Computed values

WV2MoO10 (space group #81) by hybrid DFT (HSE06) → largest spin moment on one atom 1.019 μB
BaNiF4 (barium nickel fluoride) (space group #36), -1.5% strain applied along the [100] axis by PET-OMat-S (machine-learned potential) → volume 15.3 Å³ per atom [expt.: unstrained BaNiF4 (Cmc21): volume = 14.59 Å³/atom (296 K, diffraction)]
zinc-blende InP (space group F-43m), -1.2% biaxial strain in the (001) plane by Vashishta (force field) (remark: without LO-TO splitting) → highest zone-center phonon frequency 329 cm⁻¹ [expt.: unstrained InP (zinc blende (B3), F-43m): highest zone-centre phonon = 306.9 cm⁻¹ (confocal micro-Raman)]
CuAl3 (space group #139), keeping the AgAl3 lattice by DFT (PBEsol) → density of states within about 0.2 eV of the Fermi level 0.353 states/eV per atom, mean Fermi velocity 12.83 10⁵ m/s, Drude plasma energy (mean over directions) 10.20 eV, Drude plasma energy (in the basal plane) 10.35 eV, Drude plasma energy (along c) 9.907 eV, resistivity times mean free path, ρλ (mean over directions) 6.524 10⁻¹⁶ Ω m²